DFT results

When wurtzite GaP is calculated with HSE06+D3(BJ), the calculated E_gap is 2.10 eV. Experimentally, GaP (P63mc) has a band gap of 2.19 eV (nanostructure, film, 10 K, photoluminescence excitation).
When wurtzite GaAs [P63mc] (at 2 GPa) is calculated with WC, the calculated E_gap is 0.53 eV. Measurements on GaAs (phase not stated) at ambient pressure find a band gap of 1.42 eV (298 K, direct, high purity).